Calculated properties

Q: What does HSE06 give for Pd2Se2IBr3 (Pm, No. 6)?
A: The calculated bandgap energy is 0.30 eV.

Task: estimate the SCAN0 result for SnTlScBr6 (P312, No. 149) (uniaxial strain ∥ [1-100]: +0.75%).
Answer: calculated bandgap energy 4.46 eV

Task: estimate the HSE06 result for ZnHgSe2 (Pmc21, No. 26).
Answer: calculated bandgap energy 0.91 eV

Task: estimate the HSE06+D3(BJ) result for Sb4S5 (P21, No. 4).
Answer: calculated bandgap energy 2.05 eV

Task: estimate the r²SCAN+rVV10 result for AlPtHfLi (F-43m, No. 216).
Answer: calculated bandgap energy 1.60 eV

Task: estimate the HISS result for CuNiIrBa (R3m, No. 160) (biaxially strained by +1.6% in the (0001) plane, cell otherwise fixed).
Answer: calculated bandgap energy 0.00 eV

Q: What does LDA (VWN) give for IrCa2B (R3m, No. 160)?
A: The calculated bandgap energy is 0.00 eV.

Task: estimate the DSH result for InSbSe (Pm, No. 6).
Answer: calculated bandgap energy 1.65 eV

Task: estimate the DD-RSH-CAM result for wurtzite-derived Zn2PN3 (uniaxially strained by +2% along [100], zero transverse strain).
Answer: calculated bandgap energy 4.76 eV
When unstrained Zn2PN3 (Cmc21) is measured, the band gap is 3.7 eV (powder, diffuse reflectance).

Task: estimate the DD-r²SCANH result for Al2ScN3 (I-4m2, No. 119).
Answer: calculated bandgap energy 4.14 eV

Q: What does r²SCANh give for HgCaCl2 (R-3m, No. 166)?
A: The calculated bandgap energy is 3.92 eV.

Task: estimate the HSEsol result for BaPd2Ge (R-3m).
Answer: calculated bandgap energy 0.00 eV

Task: estimate the HSE06 result for BaAu2Ga2 (I4/mmm) (+1.5% uniaxial strain along [001]).
Answer: calculated bandgap energy 0.00 eV

Q: What does DD-RSH-CAM give for Zn3NCl2I (Pm, No. 6)?
A: The calculated bandgap energy is 3.48 eV.

Task: estimate the r²SCAN+D3(BJ)-ATM result for LaSb2O4I (P4/mmm, No. 123).
Answer: calculated bandgap energy 0.99 eV

Q: What does HSE06 give for CdRb2Cl2Br2 (I4/mmm, No. 139)?
A: The calculated bandgap energy is 4.05 eV.

Q: What does LDA give for PCl2Br (P1) (on the lattice of AsCl2Br)?
A: The calculated bandgap energy is 1.94 eV.

Task: estimate the DD-RSH-CAM result for HgCN2 (P21/c, No. 14) (uniaxial strain ∥ [001]: -1.2%).
Answer: calculated bandgap energy 3.98 eV

Task: estimate the DSH result for Ga2Al3As3Sb2 (Imm2).
Answer: calculated bandgap energy 1.51 eV

Q: What does HSE06 give for Ga4InCd (I-4m2, No. 119)?
A: The calculated bandgap energy is 0.00 eV.

Q: What does LC-ωPBE give for Pb2NaKBr6 (R3, No. 146)?
A: The calculated bandgap energy is 7.91 eV.

Task: estimate the r2SCAN result for Ir2CuZn3 (Cmmm).
Answer: calculated bandgap energy 0.00 eV

Task: estimate the HSE06 result for V2TaMoGe2 (P4mm, No. 99).
Answer: calculated bandgap energy 0.00 eV

Task: estimate the HSE06 result for SnCdNa2S4 (I-4, No. 82).
Answer: calculated bandgap energy 3.02 eV

Task: estimate the AM05 result for CuAuZr2 (P4/mmm, No. 123).
Answer: calculated bandgap energy 0.00 eV

Task: estimate the HSE06+D3 result for 1T-HfSe2 (P-3m1) (-0.8% uniaxial strain along [1-100]).
Answer: calculated bandgap energy 1.06 eV
Experimentally, unstrained HfSe2 (P-3m1) has a band gap of 1.24 eV (300 K, transmittance and thermoreflectance).

Q: What does HSE06 give for Al2C (P-3m1) (on the lattice of Al2B)?
A: The calculated bandgap energy is 0.00 eV.

Task: estimate the HSE06 result for Sb4AlNAs4 (I-4, No. 82) (remark: doubtful).
Answer: calculated bandgap energy 0.31 eV

Q: What does HSE06 give for AgC2N3 (Pnma, No. 62) (uniaxial strain ∥ [001]: -1%)?
A: The calculated bandgap energy is 4.92 eV.

Task: estimate the DD-PBE0 result for ScGaK2O4 (P2/m, No. 10).
Answer: calculated bandgap energy 5.95 eV

Task: estimate the PBEsol result for AlPt2MgSr (I-4m2, No. 119) (constrained to the CaMgPt2Al lattice).
Answer: calculated bandgap energy 0.00 eV

Task: estimate the HSE06+D3(BJ) result for AuHSe (Aem2, No. 39).
Answer: calculated bandgap energy 1.23 eV